DFT results

B2 ZrRu (Pm-3m) | DFT-PBEsol | V/N 16.8 A^3/atom [expt.: volume 17.21 Å³/atom (diffraction)]
kotoite-type Mg₃B₂O₆ | DFT-PBE | V/N 9.5 A^3/atom [expt.: volume 9.29 Å³/atom (diffraction)]
Cd₃Zn₅O₈ (Pm, no. 6) | MACE-MPA-0+D3(BJ) (machine-learned potential) | V/N 13.6 A^3/atom
Fe₂TeSe (R3̄m, no. 166) | DFT-PBEsol (remark: doubtful) | V/N 15.7 A^3/atom
K₄CrPtF₁₂ (R3̄m, no. 166) | MACE-MPA-0 (machine-learned potential) | V/N 17.6 A^3/atom
Ca2BiTaO6 (P21/c), at 4 GPa | DFT-PBEsol | V/N 13.3 A^3/atom
SnPtS₄ (C2/m, no. 12), uniaxial [001] strain of +1.5% | PET-OMat-S+D3(BJ) (machine-learned potential) | V/N 20.8 A^3/atom
Ga₃AsSb₂ (I4̄m2, no. 119) | PBEsol+D3(BJ) | V/N 26.2 A^3/atom
SrPbTi2O6 (Imm2), +1.5% uniaxial strain along [001] | DFT-r2SCAN | V/N 12.4 A^3/atom
TiSi₃O₈ (P3, no. 143) | DFT-r2SCAN | V/N 17.4 A^3/atom
TiHfSi4 (F222) | PET-OMAD-S (machine-learned potential) | V/N 14.9 A^3/atom
MnZn₅O₆ (P3m1, no. 156) | PET-OMat-S (machine-learned potential) | V/N 12.7 A^3/atom